{"formula": "HfRh5", "sg": "No. 65", "case": "pressurized to 2 GPa", "xc": "r2SCAN meta-GGA", "mean atomic volume [A^3/atom]": 14.5}
{"formula": "Pd2Pt6Si", "sg": "Immm", "case": "-1% uniaxial strain along [010]", "xc": "PET-MAD-S 1.6 (machine-learned potential)", "mean atomic volume [A^3/atom]": 14.9}
{"formula": "Ga8GeO4Si3", "sg": "No. 5", "case": "-3% equibiaxial strain in (100)", "xc": "PET-MAD-S 1.6 (machine-learned potential)", "mean atomic volume [A^3/atom]": 16.1}
{"formula": "MgSnZnSe3", "sg": "P3m1", "xc": "HSE06 hybrid DFT", "remark": "doubtful", "theoretical minimum direct energy gap [eV]": 1.134}
{"formula": "C5H10N2Te2", "sg": "No. 15", "xc": "DFT-LDA", "reciprocal of the direction-averaged inverse hole effective mass [m₀]": 1.026}
{"formula": "Mo2N4Na8O3S", "sg": "No. 1", "case": "pressurized to 7.5 GPa", "xc": "DFT (PBEsol)", "mean atomic volume [A^3/atom]": 14.0}
{"formula": "Pb3CdS4", "sg": "Pmn21", "xc": "DFT (PBEsol)", "mean atomic volume [A^3/atom]": 24.4}
{"formula": "MnNi2RhSe8", "sg": "No. 12", "case": "pressurized to 1 GPa", "xc": "rVV10", "remark": "not the ground state", "N(E) within ~0.4 eV of E_F [states/eV per atom]": 0.481, "spin polarisation near the Fermi level [%]": -8.34, "largest on-site spin moment [Bohr magnetons]": 2.812}
{"formula": "B1 lanthanum monosulfide", "expt.": "Debye temperature 276 K (calorimetric, low-temperature specific heat)", "xc": "vdW-DF3-opt1", "elastic constant C44 [GPa]": 22.19, "Poisson's ratio (Voigt–Reuss–Hill average)": 0.296, "polycrystalline longitudinal sound velocity [km/s]": 5.043, "transverse wave speed c_T in a polycrystalline solid [km/s]": 2.717, "Θ_D (elastic) [K]": 309.9}
{"formula": "PbAuF5", "sg": "P-1", "xc": "DFT (PBEsol)", "remark": "without LO-TO splitting", "top zone-centre optical mode [cm⁻¹]": 550}
{"formula": "ordered MnGa0.25Al0.75", "sg": "No. 47", "case": "collinear AFM, moments changing sign from one (010) plane to the next", "xc": "r2SCAN meta-GGA", "N(E) within ~0.4 eV of E_F [states/eV per atom]": 0.535, "largest on-site spin moment [Bohr magnetons]": 3.517, "energy referenced to the solution from a ferromagnetic initial guess [meV per Mn atom]": 0.66}
{"formula": "neptunium nitride", "sg": "No. 194", "expt.": "NpN (NaCl type, Fm-3m): saturation moment per atom 0.7 μB (extrapolated to 0 K)", "xc": "r2SCAN+SOC", "magnetic moment per atom [μ_B/atom]": 1.70}
{"formula": "IrSbTe", "sg": "Pmn21", "xc": "AM05", "mean atomic volume [A^3/atom]": 22.7}
{"formula": "CoCuP2Sr2", "sg": "No. 187", "xc": "PET-OMat-S (machine-learned potential)", "remark": "without LO-TO splitting", "top zone-centre optical mode [cm⁻¹]": 298}
{"formula": "Ba2AlO4", "sg": "I4/mmm", "xc": "r2SCAN+D4", "mean atomic volume [A^3/atom]": 14.5}
{"formula": "Ca2CuLiO4", "sg": "No. 123", "xc": "N12", "mean atomic volume [A^3/atom]": 11.2}
{"formula": "B3O15P3PbSr2", "sg": "No. 5", "xc": "HSE06+BSE", "electron–hole binding energy of the lowest direct excitonic state [eV]": 1.190, "optical gap (lowest bright exciton) [eV]": 5.824, "refractive index at 589 nm including excitonic effects": 1.798}
{"formula": "AlFe4Hf3", "sg": "No. 166", "xc": "r2SCAN meta-GGA", "elastic constant C33 [GPa]": 307.5, "elastic constant C44 [GPa]": 115.2, "Poisson's ratio (Voigt–Reuss–Hill average)": 0.264, "polycrystalline longitudinal sound velocity [km/s]": 5.331, "transverse wave speed c_T in a polycrystalline solid [km/s]": 3.018, "Θ_D (elastic) [K]": 412.2}
{"formula": "FeV", "sg": "No. 74", "expt.": "FeV (Pm-3m): ordered moment 0.9 μB (for Fe, ordered alloy, sublattice average, slight atomic disorder, neutron diffraction)", "xc": "SCAN", "remark": "doubtful", "N(E) within ~0.2 eV of E_F [states/eV per atom]": 0.753, "average electron speed at the Fermi level [10⁵ m/s]": 3.184, "spin polarisation near the Fermi level [%]": 28.08, "largest on-site spin moment [Bohr magnetons]": 2.286}
{"formula": "GaMoRh6", "sg": "No. 123", "case": "[100] axis strained uniaxially by +2.4%", "xc": "SevenNet-0 (machine-learned potential)", "mean atomic volume [A^3/atom]": 14.6}
{"formula": "AgCu3Sn4Zr2", "sg": "No. 21", "xc": "PET-OMAD-S (machine-learned potential)", "enthalpy of formation [eV/atom]": -0.06}
{"formula": "PbHg4Te5", "sg": "I-4m2", "xc": "PET-OMat-S (machine-learned potential)", "remark": "without LO-TO splitting", "top zone-centre optical mode [cm⁻¹]": 121}
{"formula": "AsC2Hf4S", "sg": "No. 187", "case": "[0001] axis strained uniaxially by +0.5%", "xc": "DFT (PBEsol)", "mean atomic volume [A^3/atom]": 15.0}
{"formula": "Hg2LiTe4Tl", "sg": "No. 121", "xc": "SG4", "mean atomic volume [A^3/atom]": 33.9}